{"formula": "ordered W0.5Mo0.5Se2", "sg": "Pmmn, no. 59", "case": "two-dimensional structure, layer number N = 1", "xc": "optB88-vdW", "cleavage energy Ecl [J/m²]": 0.41}
{"formula": "Ru3AlZr2", "sg": "P-3m1, no. 164", "xc": "DFT-PBE", "remark": "doubtful: it includes the strain energy of another functional's geometry", "mixing energy relative to ZrRu and AlRu in the Pm-3m structure [meV per atom]": -37.87}
{"formula": "PbZn", "sg": "Pm-3m, no. 221", "case": "Cd substitutional on Zn, 1 out of 16", "xc": "AM05", "D(E) averaged from about 0.4 eV below to about 0.4 eV above EF [states/eV per atom]": 0.456}
{"formula": "CrCuS2", "sg": "R3m, no. 160", "case": "at a (0001) biaxial strain of +3%", "xc": "DFT (LDA)", "maximum local spin moment [μB]": 2.798, "lab value": "unstrained CrCuS2 (R3m): ordered moment 2.37 μB (for Cr, by neutron diffraction)"}
{"formula": "anti-NiAs-type RhB", "xc": "DFT-PBEsol", "cell parameter a [Å]": 3.366, "c lattice constant [Å]": 4.094, "theoretical density [g/cm³]": 9.405, "mean nearest-neighbor separation [Å]": 2.121, "min. internuclear distance [Å]": 2.047, "lab value": "a = 3.309, c = 4.224 Å (hexagonal)"}
{"formula": "Pd2Ni3", "sg": "C2/m", "case": "(001) surface, 10.9 Å film", "xc": "DFT-PBEsol", "electron work function [eV]": 4.65}
{"formula": "Mn2V2O7", "sg": "C2/m", "case": "N substituting for O (4-fold site), 1 in 21", "xc": "DFT (r2SCAN)", "total spin moment per cell [μB]": 29, "maximum local spin moment [μB]": 3.775}
{"formula": "CuSbS2", "sg": "Pmn21, no. 31", "case": "(100) face, film 5.8 angstroms in thickness", "xc": "DFT-PBEsol", "surface energy γ [J/m²]": 0.33}
{"formula": "SnCSi", "sg": "P3m1, no. 156", "case": "In substitutional on Sn (4-fold site), 1 out of 8", "xc": "PET-MAD-S 1.6 (machine-learned potential)", "substitutional energy [eV]": 0.24}
{"formula": "wurtzite ZnTe", "sg": "P63mc, no. 186", "case": "neutral Zn vacancy, 36-atom supercell, Zn-rich conditions", "xc": "DFT-PBE", "ΔEf [eV]": 2.22}
{"formula": "Al2NP", "sg": "P3m1, no. 156", "case": "(11-20) face, film 3.5 angstroms in thickness", "xc": "SCAN", "remark": "doubtful: it includes the strain energy of another functional's geometry", "surface energy γ [J/m²]": 0.43}
{"formula": "FeNi", "sg": "P-6m2, no. 187", "case": "(11-20) face, film 7.4 angstroms in thickness", "xc": "PET-OMat-S (machine-learned potential)", "surface energy γ [J/m²]": 2.42}
{"formula": "Si3Ge2Sn", "sg": "Imm2, no. 44", "case": "(010) face, H-passivated thin film, t = 4.0 Å", "xc": "DFT-PBEsol", "nucleus-to-nucleus film thickness excluding hydrogen atoms [Å]": 2.131, "d_min (non-H atoms only) [Å]": 2.373}
{"formula": "VTiGe4", "sg": "F222, no. 22", "case": "(110) face, film 6.5 angstroms in thickness", "xc": "rSCAN", "D(E) averaged from about 0.2 eV below to about 0.2 eV above EF [states/eV per atom]": 0.558}
{"formula": "Pb5SSe2Te2", "sg": "Cm, no. 8", "case": "As substitutional on Te (site 1 of 2), 1 out of 6", "xc": "MACE-MPA-0 (machine-learned potential)", "substitutional energy [eV]": 1.21}
{"formula": "ZrO2", "sg": "Pnma, no. 62", "xc": "BLYP", "theoretical minimum direct band gap [eV]": 4.376, "lab value": "ZrO2 (monoclinic, P21/c): smallest direct gap 5.3 eV (electron energy loss spectroscopy)"}
{"formula": "ordered GaTe0.5Se0.5", "sg": "P63mc, no. 186", "case": "two-dimensional structure, thickness of 2 layers", "xc": "HSE06@PBE", "remark": "doubtful", "electron affinity χ [eV]": 4.19}
{"formula": "Ga3PAsSb", "sg": "P3m1, no. 156", "case": "(11-20) face, film 8.1 angstroms in thickness", "xc": "DFT-PBEsol", "IP [eV]": 4.88}
{"formula": "AuGe2", "sg": "Fm-3m, no. 225", "case": "(311) face, film 3.7 angstroms in thickness", "xc": "DFT-PBEsol", "electron work function [eV]": 4.79}
{"formula": "Ag2GeS3", "sg": "Cmc21", "xc": "DFT-PBE", "remark": "doubtful: it includes the strain energy of another functional's geometry", "heat of formation [eV/atom]": -0.22, "lab value": "formation enthalpy -198 kJ/mol (298 K, EMF)"}
{"formula": "MoSi4C5", "sg": "P3m1, no. 156", "xc": "DFT-PBE", "remark": "doubtful: the average over energy may be far from the value at the Fermi level itself, and can even change the other way", "D(E) averaged from about 0.4 eV below to about 0.4 eV above EF [states/eV per atom]": 0.224}
{"formula": "BiIr2NbS8", "sg": "Pmn21", "case": "sheet, 1 layer", "xc": "PBE+D3(BJ)", "heat of formation [eV/atom]": -0.49}
{"formula": "MnS", "sg": "Cmc21, no. 36", "case": "Se substitutional on S, 1 out of 16", "xc": "DFT-PBE", "total spin moment per cell [μB]": 0.000, "maximum local spin moment [μB]": 3.874}
{"formula": "MoNb", "sg": "Cmmm, no. 65", "case": "(010) face, film 9.1 angstroms in thickness", "xc": "DFT-PBEsol", "surface energy γ [J/m²]": 2.73}